First-principles data

At the r2SCAN level, ordered Hf0.5Zr0.5Mo2O8 in #5 (at 20 GPa) shows a V/N of 11.1 Å³/atom. According to PBEsol, LiRbSe in #129 (-2.4% uniaxial strain along [100]) has a min. optical phonon freq. at Γ (imag. as negative) of 68.36 cm-1, a mean electronic dielectric constant ε∞ of 4.229 and a n_avg (long-wavelength limit, mean over directions) of 2.057. Experiment gives Se2Ta (P63/mmc) at ambient pressure a volume of 21.75 Å³/atom (diffraction). At the r2SCAN+D3(BJ)-ATM level, 6R-Se2Ta in #160 (at 3 GPa) shows a V/N of 20.8 Å³/atom. At the DD-r2SCANH level, ordered KZr0.5Ti0.5O3 in #8 (+1.6% uniaxial strain along [100]) shows a calculated Eg (direct) of 5.097 eV. According to LDA, AsCrRh in #189 (spins up-up-down) (remark: doubtful) has a relative energy (ferromagnetic start = 0) of -70.42 meV per Cr atom. At the r2SCAN+D3(BJ) level, TaTi2Se6 in C2/m shows a density of states within about 0.2 eV of the Fermi energy of 0.400 states/eV per atom. At the HSE06 level, CsRbNiF5 in Imm2 shows a largest local spin magnetic moment μ_spin of 0.830 Bohr magnetons. According to r2SCAN, BBe2Br2KO3 in #155 has a directional harmonic mean hole mass ⟨1/mh*⟩⁻¹ of 1.567 m_0. According to PBEsol, NpPt in #63 (+3% biaxial strain in the (001) plane) has a V/N of 21.6 Å³/atom. At the r2SCAN+SOC level, Au2Nb in #227 shows a calculated band gap of 0.00 eV. At the PET-OMat-S (machine-learned potential) level, Co3Fe in #194 (remark: without LO-TO splitting) shows an ω_max(Γ) of 276 cm-1. At the PET-MAD-S 1.6 (machine-learned potential) level, MoAsP in P2/c shows a G_VRH of 92.70 GPa, a modulus of elasticity (Hill average) of 226.5 GPa, a VRH Poisson's ratio of 0.222, a longitudinal wave velocity of the polycrystalline aggregate of 6.097 km s⁻¹, an aggregate shear-wave velocity VS of 3.645 km s⁻¹ and a Debye temperature from elastic wave velocities of 476.5 K. According to LDA, Mo4S6Se4Sn in #156 (at 0.5 GPa) has a calculated band gap of 0.00 eV. At the PET-OMat-S (machine-learned potential) level, Ag2Al5Cu2Rh in #8 shows a V/N of 15.7 Å³/atom. At the LDA level, ZrFeCo4 in F-43m (-3.6% biaxial strain in the (001) plane, other dimensions held) shows a density of states within about 0.2 eV of the Fermi energy of 1.204 states/eV per atom, a spin polarization ratio near the Fermi energy of -43.71 %, a largest local spin magnetic moment μ_spin of 2.613 Bohr magnetons, a magnetocrystalline anisotropy energy (positive for an easy axis) of -0.003 meV/atom, a magnetocrystalline anisotropy energy per unit volume (positive values favor an easy axis) of -0.048 MJ/m³ and a local orbital moment on the most magnetic species of 0.063 Bohr magnetons. At the LDA level, Bi3O9Ru2Sc in #12 shows a density of states within about 0.4 eV of the Fermi energy of 0.518 states/eV per atom, a spin polarization ratio near the Fermi energy of -12.59 % and a largest local spin magnetic moment μ_spin of 0.434 Bohr magnetons. At the r2SCAN+rVV10 level, ClGeI in #62 shows a crystal density of 4.313 g/cm3, an average distance from each atom to its closest neighbor of 2.502 Å, a cell length a of 8.563 Å, a cell parameter along the b axis of 4.090 Å, a unit-cell parameter c of 10.33 Å and a mean bond length between the Ge site and its 5 nearest neighbours of 2.805 Å. According to MS1, Sc6Bi2SbTe3 in C2/m (-4.5% biaxial strain in the (001) plane) has a density of states within about 0.4 eV of the Fermi energy of 0.491 states/eV per atom. At the MN15-L level, BrO6SrTl in #149 shows a calculated Eg (direct) of 1.918 eV. At the PBEsol0 level, C2N2S in #64 shows an absorption edge at α = 10 μm⁻¹ of 6.996 eV, a reflectance at 589 nm of 6.354 %, a refractive index at 589 nm of 1.674, an extinction coefficient at 589 nm of 0.000, a refractive index at 193 nm of 2.087 and an extinction coefficient at 193 nm of 0.019. According to GLLB-SC, Si2CN4 in Aea2 (-3% biaxial strain in the (010) plane) has an electron band mass of 1.04 m_0. According to PET-OMat-S (machine-learned potential), IrSi2V5 in #115 has a K0 of 208 GPa. At the LAK level, GeSc4Te3 in #221 (remark: doubtful) shows a density of states within about 0.2 eV of the Fermi energy of 0.484 states/eV per atom. At the B3PW91 level, AuO2P in #6 shows a calculated band gap of 1.33 eV.